First-principles data

Q: What does DFT (PBEsol) give for Ti2CuAl (I4/mmm, no. 139)?
A: The mean atomic volume is 14.7 Å3/atom.

Q: What does GW (G0W0 from PBEsol) give for half-Heusler ScPtSb (F-43m, no. 216)?
A: The calculated bandgap is 0.81 eV.

Task: estimate the DFT (PBE) result for SrZn2Sb2 (P-3m1, no. 164).
Answer: mean atomic volume 27.7 Å3/atom
In the lab, it shows a volume of 27.06 Å³/atom (diffraction).

Task: estimate the PET-OMat-S (machine-learned potential) result for HfZr2N3 (I4/mmm, no. 139).
Answer: bulk modulus K 240 GPa

Q: What does r2SCAN meta-GGA give for Ta2RhAl5 (P4/mmm)?
A: The mean atomic volume is 15.6 Å3/atom.

Q: What does DFT (PBEsol) give for Sc2GaN3 (I4/mmm, no. 139) (-4.5% uniaxial strain along [001])?
A: The arithmetic mean of the Voigt and Reuss shear moduli is 147.1 GPa, the isotropic Young's modulus in the Voigt–Reuss–Hill (VRH) scheme is 361.5 GPa, the single-crystal elastic constant C11 is 377.5 GPa, the single-crystal elastic constant C12 is 58.58 GPa and the single-crystal elastic constant C13 is 165.5 GPa.

Task: estimate the DFT (PBEsol) result for L12 Ag3Au (Pm-3m) (on the lattice of Ag3In).
Answer: Fermi-surface average of v_F 10.22 10⁵ m/s, ħω_p (directional average) 8.275 eV and bulk resistivity × MFP, directional mean 9.681 10⁻¹⁶ Ω m²

Task: estimate the DFT (PBE) result for rocksalt barium sulfide (Fm-3m, no. 225) (+1.5% biaxial strain in the (111) plane).
Answer: ΔE vs. the undeformed cell 3.054 meV atom⁻¹ and mean in-plane normal stress in the tension-positive convention 1.019 GPa

Q: What does DFT-LDA give for 2H-SnS2 (P-3m1)?
A: The mean atomic volume is 21.7 Å3/atom.

Task: estimate the DFT (PBEsol) result for Ca3PCl3 perovskite (+3% biaxial strain in the (001) plane).
Answer: ΔE vs. the undeformed cell 13.86 meV atom⁻¹ and mean in-plane normal stress in the tension-positive convention 2.825 GPa

Task: estimate the rev-vdW-DF2 result for antifluorite Li2S (Fm-3m) (+3% biaxial strain in the (110) plane).
Answer: lowest zone-center optical phonon frequency (negative if imaginary) 279.6 cm-1

Task: estimate the PET-OMAD-S (machine-learned potential) result for MgCu2-type SrAl2 (Fd-3m).
Answer: arithmetic mean of the Voigt and Reuss shear moduli 35.79 GPa, isotropic Young's modulus in the Voigt–Reuss–Hill (VRH) scheme 86.42 GPa, single-crystal elastic constant C11 97.78 GPa, single-crystal elastic constant C12 24.91 GPa, single-crystal elastic constant C44 35.37 GPa and Voigt-Reuss-Hill Poisson ratio ν_VRH 0.207

Q: What does DFT (PBEsol) give for rock-salt ScS (Fm-3m) (remark: doubtful)?
A: The dimensionless electron–phonon coupling λ_el-ph is 0.785.
In experiments on it, the electron–phonon coupling constant is 0.61 (rocksalt, ceramic, by McMillan's formula, specific heat with McMillan formula).

Q: What does DFT (PBE) give for delafossite LaCuO2 (R-3m) (remark: doubtful)?
A: The directionally averaged hole effective mass (harmonic mean) is 1.819 m0.

Q: What does r²SCAN+D3(BJ) give for rocksalt sodium fluoride (-1% uniaxial strain along [111])?
A: The mean atomic volume is 11.9 Å3/atom.
When unstrained NaF (Fm-3m) is measured, the volume is 12.49 Å³/atom (341 K, diffraction).

Task: estimate the PET-MAD-S 1.6+D3(BJ) (machine-learned potential) result for wurtzite InN (P63mc) (+1.5% biaxial strain in the (0001) plane).
Answer: ΔE vs. the undeformed cell 5.418 meV atom⁻¹ and mean in-plane normal stress in the tension-positive convention 3.678 GPa

Q: What does r²SCAN+rVV10 give for 2H-aluminum nitride (+2% biaxial strain in the (0001) plane)?
A: The average electron effective mass is 0.30 m0.

Q: What does DFT (PBEsol) give for sphalerite-type cadmium selenide (at 1 GPa)?
A: The calculated E_g (direct) is 0.517 eV.
When CdSe (zincblende, F-43m) at ambient pressure is measured, the band gap is 1.7 eV (300 K).

Q: What does DFT (PBEsol) give for wurtzite zinc sulfide (P63mc, no. 186)?
A: The bulk modulus K is 79 GPa.
When it is measured, the bulk modulus is 76 GPa (single crystal).

Task: estimate the DFT (PBEsol) result for hexagonal gallium nitride.
Answer: calculated E_g (direct) 1.901 eV
Measurements on GaN (P63mc) find a band gap of 3.4 eV (wurtzite, optical).

Q: What does DFT (PBEsol) give for ordered CdS0.5Te0.5 (P-4m2, no. 115)?
A: The arithmetic mean of the Voigt and Reuss shear moduli is 14.87 GPa, the isotropic Young's modulus in the Voigt–Reuss–Hill (VRH) scheme is 40.58 GPa, the single-crystal elastic constant C11 is 76.98 GPa, the single-crystal elastic constant C12 is 30.68 GPa and the single-crystal elastic constant C13 is 43.54 GPa.

Task: estimate the DFT (PBEsol) result for delta-AuSn (P63/mmc, no. 194) (+1.6% biaxial strain in the (11-20) plane, other dimensions held).
Answer: density of states within about 0.2 eV of the Fermi energy 0.337 states/eV per atom, Fermi-surface average of v_F 11.37 10⁵ m/s, ħω_p (directional average) 7.261 eV, bulk resistivity × MFP, directional mean 11.13 10⁻¹⁶ Ω m² and mean in-plane normal stress in the tension-positive convention 2.941 GPa

Q: What does WC give for PtCu2Al (P-3m1, no. 164)?
A: The density of states within about 0.2 eV of the Fermi energy is 0.417 states/eV per atom and the Fermi-surface average of v_F is 6.069 10⁵ m/s.

Q: What does r2SCAN meta-GGA give for rocksalt hafnium carbide (Fm-3m, no. 225)?
A: The mean atomic volume is 12.5 Å3/atom.

Task: estimate the DFT-LDA result for SrPbMo2O8 (I-4).
Answer: average electron effective mass 1.68 m0

Task: estimate the PET-OMAD-S (machine-learned potential) result for KRh2P2 (I4/mmm, no. 139).
Answer: mean atomic volume 19.4 Å3/atom
As measured, KRh2P2 (I4/mmm) has a volume of 19.59 Å³/atom (diffraction).

Q: What does PET-OMAD-S (machine-learned potential) give for KLaO2 (R-3m, no. 166)?
A: The arithmetic mean of the Voigt and Reuss shear moduli is 69.75 GPa, the isotropic Young's modulus in the Voigt–Reuss–Hill (VRH) scheme is 169.1 GPa, the single-crystal elastic constant C11 is 207.6 GPa, the single-crystal elastic constant C12 is 48.02 GPa, the single-crystal elastic constant C13 is 22.15 GPa and the single-crystal elastic constant C33 is 284.4 GPa.

Q: What does DFT (PBEsol) give for rocksalt potassium iodide?
A: The mean atomic volume is 42.6 Å3/atom.
Experiment gives KI (Fm-3m) a volume of 43.78 Å³/atom (diffraction).

Task: estimate the PET-MAD-S 1.6 (machine-learned potential) result for AlB2-type hafnium diboride (P6/mmm, no. 191) (at 2.5 GPa) (remark: without LO-TO splitting).
Answer: top zone-centre optical mode 777 cm-1

Task: estimate the DFT (PBEsol) result for ordered Sc0.75Al0.25N (I4/mmm, no. 139) (+0.5% biaxial strain in the (001) plane).
Answer: mean atomic volume 10.6 Å3/atom

Task: estimate the PBE0@PBE result for KF (Fm-3m) (+2% biaxial strain in the (001) plane, other dimensions held).
Answer: calculated bandgap 8.96 eV
Measurements on unstrained KF (rock-salt, Fm-3m) find a band gap of 11.0 eV (approximate).

Task: estimate the DFT (PBEsol) result for LiI (Fm-3m).
Answer: lattice constant a 5.902 Å, density ρ 4.323 g/cm3, average distance from each atom to its closest neighbor 2.951 Å, shortest I–neighbor distance in the first coordination shell 2.951 Å and maximum distance from I to its first-shell neighbors 2.951 Å
In the lab, LiI (Fm-3m) shows a = 6.012 Å (300 K) and a density of 4.06 g/cm³ (298 K).